- orthorhombic perovskite TbFeO3: PBE+D3 (remark: 4f moments left out) Fe spin moment 3.51 Bohr magnetons; vs experimental value: ordered moment 4.8 μB (for Fe, 1.5 K, neutron diffraction)
- RbFeMo2O8 (space group P-3m1): DFT-r2SCAN Fe spin moment 3.94 Bohr magnetons; vs experimental value: RbFeMo2O8 (P-3): ordered moment 3.9 μB (for Fe)
- ilmenite FeTiO3: DFT-PBE Fe spin moment 3.37 Bohr magnetons; vs experimental value: ordered moment 4 μB (for Fe, approximate, neutron diffraction)
- CdI2-type FeI2: HSEsol Fe spin moment 3.62 Bohr magnetons; vs experimental value: ordered moment 3.7 μB (CdI2 type, for Fe)